Calculated properties

- Sr5BaSi2O10 in Fmm2, no. 42: r2SCAN (remark: without LO-TO splitting) highest Γ-point phonon frequency 939 cm-1
- Th4N4BrCl3 in I4mm, no. 107: r2SCAN atomic volume 20.0 Å³ per atom
- Sn4Cu in Ccce, no. 68, uniaxially strained by -1% along [010]: PBEsol N(E) within ~0.2 eV of EF 0.437 states/eV per atom, longitudinal stress in uniaxial tension (+) or compression (−) -0.743 GPa
- Cd2Hg2ZnS5 in R3m: PBEsol polycrystalline shear modulus in the Voigt-Reuss-Hill approximation 18.43 GPa, Hill-averaged Young's modulus 50.36 GPa, C11 90.27 GPa, C12 48.53 GPa, C13 45.83 GPa
- GeSi4C5 in Imm2, on the lattice of SnSi4C5: r2SCAN calculated bandgap energy 1.73 eV
- NiTaB4 in Cmmm, no. 65: HISS calculated bandgap energy 0.00 eV
- Ga2PSb in Cm, no. 8: HSE06 atomic volume 24.3 Å³ per atom
- In2ZnGeN4 in I-42m, no. 121: r2SCAN atomic volume 13.4 Å³ per atom
- Mg5Zn2O7 in I4/mmm: r2SCAN CBM effective mass 0.34 m_0
- In2AgSc3 in P4/mmm, no. 123: PBEsol lowest ω_opt(Γ) (< 0 if imaginary) 77.67 cm-1
- CaZn3Ge in I4mm: PBEsol intrinsic resistivity at 300 K 12.4 μΩ·cm
- PtCdF6 in R-3, no. 148: SevenNet-l3i5 (machine-learned potential) atomic volume 15.0 Å³ per atom; vs experiment: volume = 13.82 Å³/atom (diffraction)
- Cu2Ga2O5 in R3m: PBEsol calculated bandgap energy 0.00 eV
- HgO in P3221, +4.5% biaxial strain in the (11-20) plane, other dimensions held: BLYP+D3 elastic strain energy 34.82 meV atom⁻¹, mean in-plane stress (negative in compression) 6.964 GPa
- Hf3NbCN3 in Pmm2: r2SCAN-L formation enthalpy -1.57 eV per atom
- BiHgRb2 in Cmcm, no. 63: HSE06 atomic volume 43.5 Å³ per atom
- SnAl2MgO6 in P-3m1, no. 164, in the MgGa2SnO6 lattice: r2SCAN+D3(BJ) calculated minimum direct band gap 0.496 eV
- omega-niobium metal in P6/mmm, no. 191, +3% [1-100] uniaxial strain, lateral dimensions fixed: GFN1-xTB (tight binding) (remark: without LO-TO splitting) highest Γ-point phonon frequency 114 cm-1
- Sn2HgMgAs3P in P1, no. 1, (001)-plane biaxial strain: +2.25%: PBEsol0+SOC calculated bandgap energy 1.11 eV
- TaNb3B2C2 in Cm: r2SCAN N(E) within ~0.4 eV of EF 0.351 states/eV per atom, largest normal-mode wavenumber at the simulation cell's Brillouin-zone center 645.5 cm-1
- Be4Te3S in Pm, no. 6: rVV10 formation enthalpy -0.38 eV per atom
- Er2BiTe in R-3m, on the lattice of Y2BiTe: PBEsol+SOC net magnetization 1.17 μB/atom
- GaAlCr2S6 in Cm, no. 8: optPBE-vdW CBM effective mass 1.04 m_0
- NiCo2Si3P6 in C2, no. 5, (010)-plane biaxial strain: +1.2%: r2SCAN lowest ω_opt(Γ) (< 0 if imaginary) 69.29 cm-1
- kesterite MnCu2GeS4: r2SCAN+rVV10 (remark: doubtful) reciprocal of the direction-averaged inverse hole effective mass 0.669 m_0
- Ta2WSiC4 in P3m1, -0.8% biaxial strain in the (0001) plane: r2SCAN N(E) within ~0.2 eV of EF 0.451 states/eV per atom, elastic strain energy 1.710 meV atom⁻¹, mean in-plane stress (negative in compression) -2.831 GPa
- SnCuPdAg in I-4m2, no. 119: HSE06 lowest ω_opt(Γ) (< 0 if imaginary) 75.86 cm-1
- Ca4Sr2TeSe2S3 in C2, no. 5: r2SCAN ρ 3.651 g/cc, mean nearest-neighbor separation 2.926 angstrom, cell length a 7.370 angstrom, lattice constant b 12.76 angstrom, c 7.357 angstrom, cell angle beta (conventional cell) 109.4 degrees
- Ta3Ga2 in P4/mbm: PBEsol bulk modulus B0 202 GPa
- Mo2Si3C5 in R3m, no. 160: HISS atomic volume 11.0 Å³ per atom
- Cu2SrO4 in I41/a, no. 88: PET-OMat-S (machine-learned potential) C44 47.74 GPa, Poisson's ratio νH in the Hill approximation 0.316, longitudinal sound velocity vl (polycrystalline) 5.679 km s⁻¹, vt (polycrystal) 2.948 km s⁻¹, Debye temperature from elastic constants 424.4 K
- Sr2CdAsSb in Cmc21, +1% biaxial strain in the (010) plane: HSE06 lowest ω_opt(Γ) (< 0 if imaginary) 51.23 cm-1